Simulation summary

Sr3LaSe4 [Cmmm, No. 65] by MACE-MPA-0 (machine-learned potential) -> enthalpy of formation -2.0 eV per atom
Sr3TeS6 [C2/m, No. 12] by r²SCAN (remark: doubtful: the gap is so narrow that the bands may be inverted) -> me* 0.60 mₑ
MnCoF6 [R-3, No. 148] by HSE06 (remark: not the ground state) -> enthalpy of formation -2.5 eV per atom
IrPt5Cu4 [P4/mmm, No. 123] by r²SCAN -> D(E) averaged from about 0.2 eV below to about 0.2 eV above EF 0.940 states/eV per atom, Hill-averaged shear modulus GH 76.89 GPa, Hill Young's modulus EH 207.6 GPa, C11 364.1 GPa, C12 164.0 GPa, C13 195.4 GPa
Ni3Au [I4/mmm] by PBEsol -> D(E) averaged from about 0.2 eV below to about 0.2 eV above EF 1.683 states/eV per atom, DOS spin polarization near EF -76.81 %, highest spin moment of any atom 0.534 μB
cubic potassium metaniobate by HSE06 -> lattice constant a 3.980 angstrom, theoretical density 4.741 g/cc, mean NN distance 2.155 angstrom, shortest K–neighbor distance in the first coordination shell 2.814 angstrom, longest K–X distance (X = first-shell neighbor) 2.814 angstrom; vs lab value: a = 4.007 Å (cubic perovskite), density = 4.634 g/cm³ (cubic perovskite, calculated from crystal structure)
CdRhH6 [R-3] by HSE06 (remark: doubtful: it includes the strain energy of another functional's geometry) -> enthalpy of formation 0.3 eV per atom
Ag2HgSiSeTe3 [Cm, No. 8] by mBJ (remark: doubtful) -> harmonic mean of the directional hole effective masses 0.656 mₑ
Cd2HgZnS4 [Cm] by Stillinger-Weber (force field) -> incompressibility 66 GPa
Nb3VAu2 [P-1, No. 2] by PET-OMAD-S (machine-learned potential) -> atomic volume 16 Å^3/atom
UPt2Sn [P6_3/mmc, No. 194], biaxially strained by +1.6% in the (0001) plane by WC -> magnetic moment per atom 0.3 μ_B/atom
C8H6I2N2 [Pca2_1, No. 29] by LDA -> theoretical Eg 2.3 eV
chalcopyrite cadmium tin diphosphide, (100)-plane biaxial strain: +2%, cell clamped out of plane by B3PW91 -> theoretical Eg 1.3 eV; vs lab value: unstrained CdSnP2 (chalcopyrite, I-42d): band gap = 1.17 eV
molybdic anhydride (MoO3) [Cmcm, No. 63], (100)-plane biaxial strain: +1.6%, cell clamped out of plane by rev-vdW-DF2 (remark: doubtful: the gap is so narrow that the bands may be crossed or inverted) -> theoretical Eg 0.0 eV; vs lab value: unstrained MoO3 (orthorhombic alpha-MoO3, Pnma): band gap = 3.2 eV
CaVCrB6 [Imm2, No. 44], biaxially strained by -1.6% in the (001) plane by r²SCAN -> longest V–X distance (X = first-shell neighbor) 2.199 angstrom, ε⊥ (normal to the (001) plane) 0.871 %
ZrCo5 [P6/mmm, No. 191] by EAM (force field) (remark: without LO-TO splitting) -> maximum zone-center phonon frequency (no LO-TO splitting) 415 1/cm
AgZnF3 [Pm-3m, No. 221] by HSE06 -> theoretical direct gap Eg,dir 4.521 eV
TiMnIrGe [F-43m] by vdW-DF3-opt1 -> lowest optical phonon frequency at Γ (imaginary shown as negative) 197.7 1/cm
LiNbRuPb [F-43m, No. 216] by HSE06 -> me* 0.44 mₑ
RbNaZnTe2 [C2/c] by PBEsol -> enthalpy of formation -0.7 eV per atom
Cu2MgGeS2Te2 [C2, No. 5] by r²SCAN -> mean bond length between the Mg site and its 4 nearest neighbours 2.636 angstrom
Co2FeSi [Fm-3m], +5.4% shear strain between [001] and [110] by LDA -> magnetic moment per atom 1.2 μ_B/atom; vs lab value: unstrained Co2FeSi (Heusler L2_1, Fm-3m): saturation moment per atom = 1.5 μB (low temperature magnetometry)
Ag5SnSb [P4/mmm, No. 123], with the lattice vectors of Pt5SnSb by r²SCAN -> mean NN distance 2.745 angstrom, mean first-shell distance ⟨R⟩ for the Ag site 2.820 angstrom
LiLa2AuO2Se2 [P-4m2, No. 115] by r²SCAN -> harmonic mean of the directional hole effective masses 0.556 mₑ